DFT results

We ran PET-OMat-S (machine-learned potential) on Ta substituting for V in V2CoNiSi2 [P-4m2] (1 in 8) and found that its substitution energy is 0.04 eV. When a sheet of Janus SnSSe [P3m1, #156] (2L) is calculated with HSE06@PBE, the calculated smallest direct gap is 1.870 eV. When a neutral Ti-on-Te antisite defect in tetragonal Ti₅Te₄ [I4/m, #87] (in the tellurium-rich limit, using a cell of 27 atoms) is calculated with PBE, the formation energy is 4.53 eV. We ran LDA on the (11-20) surface of HfWN2 [P-6m2] (3.7 Å film) and found that its work function is 3.49 eV. When a (100)-oriented surface of tetragonal Zr₂N [P4₂/mnm, #136] (13.4 Å thick) is calculated with r²SCAN, the work function is 3.41 eV. We ran HSE06 on a sheet of monoclinic In₆TeSe₂S₃ [Cm, #8] (1 ML) and found that its calculated band gap is 2.39 eV. We ran r²SCAN on a (001)-oriented surface of monoclinic Ni₃In₂Bi₂ [C2/m, #12] (10.2 Å thick) and found that its density of states within about 0.2 eV of the Fermi level is 0.588 states/eV per atom. We ran PBEsol on a (100) film of CoNiSi4 (about 8 Å thick ({110} on the underlying cubic axes), with Ir for the outermost Co) and found that its density of states within about 0.2 eV of the Fermi level is 0.327 states/eV per atom. We ran PBEsol on K [Im-3m] and found that its density of states within about 0.2 eV of the Fermi level is 0.725 states/eV per atom and its mean Fermi velocity is 8.382 10⁵ m/s. We ran HSE06@PBE on a sheet of monoclinic YCl₃ [C2/m, #12] (1 ML) and found that its calculated band gap is 6.62 eV. We ran r²SCAN on Ti5VC6 [C2/m] and found that its density of states within about 0.4 eV of the Fermi level is 0.224 states/eV per atom. When TiGe3As4O2 [P1] is calculated with PBE (remark: doubtful: the cell and its end members may not have kept one structure), the energy of mixing from Ge2As2O and Ti2As2O in the Cmc21 structure is 78.09 meV/atom. When orthorhombic In₂GaPAs₂ [Imm2, #44] is calculated with MACE-MPA-0 (machine-learned potential), the shear modulus (Hill average) is 26.46 GPa, the Young's modulus (Hill average) is 69.10 GPa, the Poisson's ratio (Hill average) is 0.306, the Vickers hardness (empirical estimate) is 3.996 GPa, the longitudinal speed of sound in a polycrystal is 4.345 km/s and the transverse speed of sound in a polycrystal is 2.299 km/s. When the (100) surface of TiGeSb [P4/nmm] (3.7 Å film) is calculated with LDA (remark: doubtful: it includes the strain energy of another functional's geometry), the surface energy is 1.41 J/m2. We ran PBEsol on a (112̄0)-oriented surface of rhombohedral NiPt [R3̄m, #166] (9.4 Å thick) and found that its surface energy is 2.37 J/m2. We ran LDA on a sheet of rhombohedral SnBiSbTe₄ [R3m, #160] (1 ML) and found that its ionization energy is 5.20 eV. We ran PBEsol on a (110)-oriented surface of orthorhombic FeCoNi₂ [Pmmm, #47] (4.0 Å thick) and found that its surface energy is 2.38 J/m2. When the (001) surface of LuNi4As2 [P42/mnm] (3.7 Å film) is calculated with PBEsol, the work function is 4.46 eV. When the (11-20) surface of ilmenite-type ZnGeO3 [R-3] (7.6 Å film) is calculated with PBE, the ionization energy is 7.24 eV. We ran LDA on MnNiS2 [R-3m] (remark: without LO-TO splitting) and found that its highest zone-center phonon frequency is 299 cm-1. We ran LDA on a (100)-oriented surface of orthorhombic LiGaS₂ [Pmn2₁, #31] (13.3 Å thick) and found that its ionization energy is 6.10 eV. We ran PBEsol on marcasite-type CrSb₂ (remark: not the ground state) and found that its volume is 21.4 Å³/atom. In experiments on it, the volume is 22.59 Å³/atom (diffraction). We ran PET-MAD-S 1.6 (machine-learned potential) on a (112̄0)-oriented surface of rhombohedral Sr₂NF [R3̄m, #166] (7.6 Å thick) and found that its surface energy is 0.98 J/m2. We ran SCAN on a neutral native Hf interstitial in tetragonal ordered Hf₀.₂₅Ti₀.₂₅Zr₀.₅O₂ [I4̄2m, #121] (24-atom supercell) and found that its calculated widest gap near the Fermi level is 2.732 eV and its calculated gap between filled and empty levels is 0.282 eV.